Formula & Space group & Theory & Volume [Å³ per atom] & experiment \\
\hline
AlFO & Pnma & GGA-PBE & 10.4 & - \\
Cs₂Ge₂O₁₃U₃ & R3̄m & r2SCAN+U & 18.1 & - \\
CaLi & Pm3̄m & GGA-PBE & 31.4 & - \\
AgCl₆LiRb₂ & I4/mmm & HSEsol & 25.9 & - \\
ClF₃ & P1 & r2SCAN+rVV10 & 15.6 & ClF3 (P21/c): volume 16.09 Å³/atom (diffraction) \\
TiPtPb & F-43m & r²SCAN & 20.8 & - \\
AlBe₂Cu₂Zr & Cmmm & r²SCAN & 12.8 & - \\
Mg₄O₅V & I4/m & r2SCAN+U & 9.5 & - \\
Br₆Cs₂CuIn & I4/mmm & HSEsol & 31.5 & - \\
KO₉P₃Zn & R3 & r²SCAN & 15.3 & - \\
LaNi3CuAl & P2/m & r²SCAN & 15.0 & - \\
AgP₂Se₆Tm & P3̄1c & r2SCAN+rVV10 & 25.1 & - \\